| crystal | space group | case | experiment | method | atomic volume [Å^3/atom] |
|---|---|---|---|---|---|
| Eu2Fe17C3 | R-3m | - | - | PBE+U | 12 |
| ordered HgSe0.75Te0.25 | P3m1 | - | - | Stillinger-Weber (force field) | 29 |
| NbTi3Si4 | Pmmm | - | - | SevenNet-l3i5 (machine-learned potential) | 15 |
| ordered In0.25Ga0.25Al0.5N | P-4m2 | - | - | PBE | 12 |
| cubic perovskite CsHgF3 | Pm-3m | - | volume 19.09 Å³/atom (diffraction) | PET-MAD-S 1.6 (machine-learned potential) | 19 |
| Sn2AsBr | Pmn21 | - | - | rev-vdW-DF2 | 29 |
| ZnAl2SnO6 | P-3m1 | +2% (0001) biaxial strain | - | SevenNet-l3i5+D3(BJ) (machine-learned potential) | 11 |
| Ni2Fe2N | P4/mmm | - | - | SevenNet-0 (machine-learned potential) | 11 |
| E-phase TiNiSi | - | +3% (001) biaxial strain | unstrained TiNiSi (Pnma): volume 13.19 Å³/atom (diffraction) | CHGNet 0.3.0 (machine-learned potential) | 13 |
| In2PI | R3m | - | - | PBE+D3(BJ) | 34 |
| PdNi6Cu2Sn3 | P-3m1 | - | - | PET-MAD-S 1.6 (machine-learned potential) | 13 |
| ordered In0.75Ga0.25Se0.75S0.25 | P3m1 | - | - | PBE+D3(BJ) | 27 |
| Ga7PAs6 | R3 | - | - | r2SCAN+D3(BJ) | 22 |
| alpha′-Ag3In | Pm-3m | -0.8% (111) biaxial strain | unstrained Ag3In (Pm-3m): volume 17.79 Å³/atom (diffraction) | PBE+D3(BJ) | 18 |
| IrPt2NiSi4 | Pm | under 8 GPa pressure | - | MACE-MPA-0 (machine-learned potential) | 14 |
| GeSSe | P3m1 | - | - | LDA | 20 |